Calculated properties

V5NiRh2 [P-4m2], (102) surface; r²SCAN; surface energy: 2.68 J/m2
Bi12HfO20 [P1]; r²SCAN; theoretical band gap: 2.84 eV
bcc V(1 0 0) surface; r²SCAN; work function: 3.73 eV; vs experimental value: V (Im-3m): work function = 4.41 eV (contact potential)
thiogallate-type CdAl2Se4; HSE; theoretical band gap: 3.13 eV; vs experimental value: band gap = 3.08 eV (13 K, optical energy gap)
Sc5Hf6N12 [P-3m1], (0001) surface; r²SCAN (remark: on (0001), O nearest to Hf, H to N); barrier to splitting gaseous H2O in r2SCAN: 0.09 eV; barrier to splitting adsorbed H2O in r2SCAN: 0.46 eV; transition-state energy for splitting H2O in r2SCAN: 0.09 eV
Sr5Cu12HgSi6Se24(1 1 1) surface [C2]; r²SCAN; surface energy: 0.34 J/m2
GdGe39AsTe7Se32 [P1]; r²SCAN (remark: the magnetic order is undecided); net magnetic moment: 0.09 μB/atom
LiBiS2 [Fd-3m]; DD-RSH-CAM with spin-orbit coupling; theoretical band gap: 1.92 eV